Calculated properties

ZnPbO<sub>2</sub> (010) (P2<sub>1</sub>/m), t<sub>film</sub> = 12.9 Å by HSE06+D3(BJ) (remark: doubtful: the cells may differ in a second way, such as a distortion that only some of them made, so their differences needn't come from the stated change) -> calculated band gap 2.95 eV
2H-zinc sulfide (10-10), t<sub>film</sub> = 10.0 Å by HSE06@PBE -> calculated band gap 3.35 eV; vs experimental value: bulk ZnS (2H, P63mc): band gap = 3.91 eV (2 K, gap at Gamma)
Pd2GaSb, (100) film, about 7 Å thick (on the ordered crystal's own axes) by r²SCAN+SOC -> calculated band gap 0.00 eV
NiPdGeSi (110) (Pmm2), t<sub>film</sub> = 7.0 Å by PBEsol -> calculated band gap 0.00 eV
Ti<sub>2</sub>CaSrO<sub>6</sub> (I-42m) by PBEsol -> calculated band gap 2.24 eV
ordered AlP<sub>0.5</sub>As<sub>0.5</sub> (11-20) (R3m), t<sub>film</sub> = 7.9 Å by HSE06 -> calculated band gap 1.91 eV
ReWSe<sub>4</sub> (Cm), 2D sheet, 1-layer slab by r²SCAN -> calculated band gap 0.00 eV
Lu2Si4TaNbO16 (P-4m2) by r²SCAN -> calculated band gap 3.11 eV
Hf2Al3 (Fdd2), (100) surface, 9.5 Å film by r²SCAN+rVV10 -> calculated band gap 0.00 eV
ZrNCl (R-3m), sheet, 1 layer by revPBE -> calculated band gap 1.92 eV; vs experimental value: bulk ZrNCl (R-3m): band gap = 2.5 eV
indium phosphide (110), t<sub>film</sub> = 12.5 Å by PBEsol+D3(BJ) -> calculated band gap 1.08 eV; vs experimental value: bulk InP (zincblende, F-43m): band gap = 1.34 eV (300 K)
beta-NaFeO2-type magnesium silicon nitride (010), t<sub>film</sub> = 16.2 Å by r²SCAN -> calculated band gap 3.59 eV; vs experimental value: bulk MgSiN2 (Pna21): band gap = 5.6 eV (X-ray emission and absorption)
AlIn<sub>2</sub>As<sub>2</sub>Sb (100) (Imm2), t<sub>film</sub> = 6.5 Å by SCAN -> calculated band gap 0.47 eV
wurtzite GaP (P63mc), (11-20) surface, 5.8 Å film by HSE06@PBE -> calculated band gap 1.82 eV; vs experimental value: GaP (wurtzite, P63mc): band gap = 2.13 eV (nanostructure, 4 K)
Sc2AlN3 (Immm) by LDA -> calculated band gap 0.39 eV
MnBaGe (100) (P4/nmm), t<sub>film</sub> = 7.9 Å by LDA -> calculated band gap 0.00 eV
ZrLiSiAs (P4/nmm) by LDA -> calculated band gap 0.00 eV
monoclinic AlGaO<sub>3</sub> (001), t<sub>film</sub> = 11.0 Å by PBE0@PBE -> calculated band gap 4.18 eV; vs experimental value: AlGaO3 (alloy, R-3c): band gap = 6.45 eV (film, XPS energy-loss onset)
HfMgN<sub>2</sub> (I-42d) by PBEsol -> calculated band gap 2.41 eV
C54 titanium disilicide (010) (Fddd), t<sub>film</sub> = 12.3 Å by PBEsol -> calculated band gap 0.00 eV; vs experimental value: bulk TiSi2 (Fddd): band gap = 0 eV (a metal, no gap)
Ga3As2Bi (I-4m2), (100) surface, 6.3 Å film by PBEsol+D3(BJ) -> calculated band gap 0.00 eV
Li2TaNbO6 (R3) by PBE0@PBE -> calculated band gap 6.20 eV
kotulskite (palladium monotelluride) by WC -> calculated band gap 0.00 eV; vs experimental value: band gap = 0 eV (a metal, no gap)
4H-tin disulfide, 2D sheet, 1-layer slab by r²SCAN+D3(BJ) -> calculated band gap 1.90 eV; vs experimental value: bulk SnS2 (4-layer polytype, P63mc): band gap = 2.22 eV (optical absorption)